First-principles data

| crystal | symmetry | system | functional | remark | result | experiment |
|---|---|---|---|---|---|---|
| YRh2 | Fd-3m, no. 227 | - | PBEsol | - | electron-phonon interaction constant lambda 0.266; average distance an electron travels between collisions at room temperature 6.688 nm | - |
| rhombohedral perovskite potassium metaniobate | - | -2.25% biaxial (0001) strain at constant perpendicular cell length | PBEsol | - | strain energy 16.00 meV atom⁻¹; average in-plane normal stress (+ tensile, − compressive) -9.099 GPa | - |
| perovskite barium metastannate | - | at 20 GPa | PBEsol | doubtful | hole effective mass m_h* harmonically averaged over directions 0.903 m0 | - |
| rock-salt tantalum(IV) carbide | Fm-3m, no. 225 | +1.6% biaxial (001) strain at constant perpendicular cell length | PET-OMAD-S (machine-learned potential) | - | softest optical mode frequency at q = 0 (negative if unstable) 513.8 1/cm | - |
| TiVC2 | R-3m, no. 166 | - | r2SCAN | - | mean atomic volume 9.5 Å3/atom | - |
| BeZn2S3 | P3m1 | +3% biaxial strain in the (10-10) plane | PET-OMat-S+D3(BJ) (machine-learned potential) | - | strain energy 14.75 meV atom⁻¹; average in-plane normal stress (+ tensile, − compressive) 4.383 GPa | - |
| cubic gallium monophosphide | - | - | PBEsol | - | density 4.161 g cm⁻³; mean nearest-neighbour distance 2.354 Å; cell length a 5.437 Å; mean Ga-site bond distance (CN = 4) 2.354 Å | density 4130 kg/m³ (cubic -43m), a = 5.45 Å (300 K) |
| rutile SnO2 | P42/mnm | - | PBE | - | calculated minimum direct energy gap 1.042 eV | band gap 3.7 eV (rutile) |
| bct indium metal | - | at 2 GPa | LDA | - | mean atomic volume 23.7 Å3/atom | In (I4/mmm) at ambient pressure: volume 26.14 Å³/atom (diffraction) |
| Nb3Mo | Fm-3m, no. 225 | - | PET-OMAD-S (machine-learned potential) | - | bulk elastic modulus 172 GPa | Nb0.75Mo0.25 (alloy, Im-3m): bulk modulus 188.8 GPa (298 K, ultrasonic pulse superposition) |
| WIrGe2 | Fm-3m, no. 225 | - | PBEsol | - | near-Fermi-level density of states (DOS, window half-width ≈ 0.2 eV) 0.574 states/eV per atom; mean Fermi velocity ⟨v_F⟩ 4.935 10⁵ m/s; Hill shear modulus 68.99 GPa; Hill Young's modulus E_H 188.3 GPa; C11 384.8 GPa; C12 155.1 GPa | - |
| α-caesium chloride | - | - | PBE | - | Poisson's ratio from the Hill-averaged bulk and shear moduli 0.280; polycrystalline longitudinal elastic wave velocity v_l 2.543 km/s; speed of sound (shear waves, polycrystal) 1.406 km/s; elastic Debye temperature θ_D 139.9 K | Poisson's ratio 0.27, longitudinal speed of sound 2.82 km/s (CsCl type, 286 K, Hill average from single-crystal constants, ultrasonic pulse), transverse speed of sound 1.576 km/s (CsCl type, 293 K, Hill average from single-crystal constants, ultrasonic pulse), Debye temperature 175 K |